Simulation summary

formula & symmetry & system & functional & remark & result & expt. \\
\hline
Na2HgO2 & I4/mmm, tetragonal & neutral Li at an interstitial site (Li_i), 25-atom supercell & GGA-PBE & - & maximum atomic displacement in the host lattice 0.358 angstrom & - \\
HfO2 & Pca21 & (100) surface, 10.4 Å film & SCAN & - & ionization energy 7.52 eV & - \\
Ag4WO4 & I4/mmm & (001) surface, 9.7 Å film & r²SCAN & - & ⟨dNN⟩ 2.111 angstrom; film thickness t from the outermost nuclear positions 7.735 angstrom; minimum nearest-neighbour distance 1.881 angstrom & - \\
Al3In5Ga2As10 & Pm, monoclinic & - & PET-MAD-S 1.6+D3(BJ) (machine-learned potential) & - & heat of formation -0.43 eV/atom & - \\
wurtzite SiGe & - & (11-20) surface plane, hydrogen-terminated film, 3.9 Å thick & RPBE & - & E_vac − E_CBM 2.36 eV & - \\
NiB & Cmcm & (001) surface, 10.4 Å film & PET-OMat-S (machine-learned potential) & - & E_surf 2.42 J/m2 & - \\
LiMgN & P4_2/mmc, tetragonal & (101) surface plane, 11.5 Å thin film & PBEsol+D3(BJ) & doubtful: it includes the strain energy of another functional's geometry & E_surf 1.36 J/m2 & - \\
α-Sb2Te3 & - & Bi replacing Te (Bi_Te) (3-fold site), 4.76% Bi-doped, under +3% (0001) epitaxial strain & PBE+D3(BJ) & - & calculated electronic gap between occupied and empty levels 0.000 eV & - \\
YSc3AlGaN6 & C2, monoclinic & - & MACE-MPA-0 (machine-learned potential) & - & volume per atom 11.4 Å³ per atom & - \\
LiCu & P4/mmm, tetragonal & - & r²SCAN & - & volume per atom 12.6 Å³ per atom & - \\
Sc2InN3 & P-3m1, trigonal & neutral Sc vacancy (V_Sc), 24-atom supercell & RPBE & doubtful: the moment doesn't fit the electron count, so bands are partly filled on this k-mesh & calculated largest eigenvalue gap in the neighborhood of the Fermi level 1.249 eV; calculated electronic gap between occupied and empty levels 0.000 eV & - \\
GeSi5N8 & I-4 & Ga substituting for Si (site 1 of 2), 1 in 10 & GGA-PBE & - & calculated largest eigenvalue gap in the neighborhood of the Fermi level 3.447 eV; calculated electronic gap between occupied and empty levels 0.000 eV & - \\
CuGaAl & F-43m & (110) surface, 8.1 Å film & PET-OMat-S (machine-learned potential) & - & E_surf 1.07 J/m2 & - \\
InGa4AlN6 & Cm, monoclinic & (010) surface plane, 9.8 Å thin film & r²SCAN & - & E_vac − E_CBM 4.12 eV & - \\
2H-AlP & - & (10-10) surface plane, 6.7 Å thin film & GGA-PBE & - & E_vac − E_CBM 3.90 eV & - \\
Ga4Te2SeS & P3m1, trigonal & - & PBE+D3(BJ) & - & calculated electronic band gap 0.48 eV & - \\
MgSn2O5 & Cmcm, orthorhombic & - & GGA-PBEsol & - & volume per atom 13.0 Å³ per atom & - \\
CeTe3 & Cmcm, orthorhombic & - & rev-vdW-DF2 & - & calculated electronic band gap 0.00 eV & - \\
WMoSeTeS2 & P3m1 & - & rev-vdW-DF2 & - & volume per atom 20.2 Å³ per atom & - \\
epsilon-Ti2N & P42/mnm & neutral O interstitial, 24-atom cell & GGA-PBEsol & - & DOS near EF (about ±0.4 eV) 0.476 states/eV per atom & - \\
Zn3In2Te6 & P3m1 & Cd substituting for In (4-fold site), 1 in 6 & GGA-PBEsol & doubtful: a missing or small moment may come from starting with too little spin, or none & net spin magnetic moment per cell 0.000 μ_B; highest spin magnetic moment among all atomic sites 0.000 μ_B & - \\
Zr3RuW2Si3 & - & (010)-oriented film, approximately 12 Å in thickness, {10-10}-oriented in the parent hexagonal frame, carbon in place of the outermost silicon & GGA-PBE & - & ⟨dNN⟩ 2.408 angstrom; distance between the outermost atomic planes 10.24 angstrom; distance from a substituted site to the nearest host atom in the film 2.068 angstrom & - \\
Ge2SeTe & Cm, monoclinic & (010) surface plane, 8.1 Å thin film & GGA-PBEsol & - & E_surf 0.33 J/m2 & - \\
TaSe2 & P63/mmc & sheet, 5 layers & GGA-PBE & - & work function 5.47 eV & TaSe2 (P63/mmc): work function = 5.5 eV (film, 4 layers, in-situ ultraviolet photoemission) \\
LiH & I4/mmm & Mn substituting for Li, under -1% of biaxial strain in the (001) plane, 1 in 27 & HSE06 & doubtful & calculated largest eigenvalue gap in the neighborhood of the Fermi level 2.261 eV & - \\
W4PS5Se2 & Cm, monoclinic & well-separated dopants & PET-OMAD-S+D3(BJ) (machine-learned potential) & - & pair interaction energy (negative = attractive) 0.134 eV & - \\
HfZrN2Cl2 & R3m, rhombohedral & free-standing 2D crystal, number of layers: 2 & PBE+D3(BJ) & - & E_vac − E_CBM 4.58 eV & - \\
SnSiS2Se2 & Pm & sheet, 1 layer & revPBE+D3(BJ) & doubtful & ionization energy 5.54 eV & - \\
NbS2 & - & sheet & optB88-vdW & - & DOS near EF (about ±0.4 eV) 0.702 states/eV per atom & - \\
zinc-blende GaAs & F-43m & (110) surface, 6.0 Å film & HSE06@PBE & - & ionization energy 5.34 eV & ionisation energy = 5.4 eV (single crystal, (110) face, cleaved surface, photoelectric yield spectra) \\
InGaAlAs3 & P3m1, trigonal & - & rSCAN & - & electron effective mass 0.06 m_e & - \\
Hf4N3 & I4/mmm, tetragonal & (100) surface plane, 4.5 Å thin film & r²SCAN & - & ⟨dNN⟩ 2.225 angstrom; film thickness t from the outermost nuclear positions 2.522 angstrom; minimum nearest-neighbour distance 2.183 angstrom & - \\